We ran revPBE on BaS5Sn2 [Pccn, orthorhombic] and found that its unit-cell edge length a is 6.795 Å, its lattice constant b is 10.953 Å and its lattice parameter c is 12.096 Å. In the lab, BaS5Sn2 (Pccn) shows a = 6.674, b = 10.607, c = 11.394 Å (293 K, diffraction, on the paper's own axes).
When monoclinic BLiO2 is calculated with HSE06+D3, the E_f is -2.51 eV atom⁻¹. Experiment gives it a formation enthalpy of -243.4 kcal/mol (298 K, solution calorimetry).
We ran revPBE+D3 on B2 CuSc and found that its E_f is -0.25 eV atom⁻¹.
We ran DFT (r2SCAN) on NaAsSe2 [Pbca] and found that its unit-cell edge length a is 5.868 Å, its lattice constant b is 24.379 Å and its lattice parameter c is 11.962 Å. In the lab, it shows a = 5.83, b = 24.27, c = 11.82 Å (diffraction, on the paper's own axes).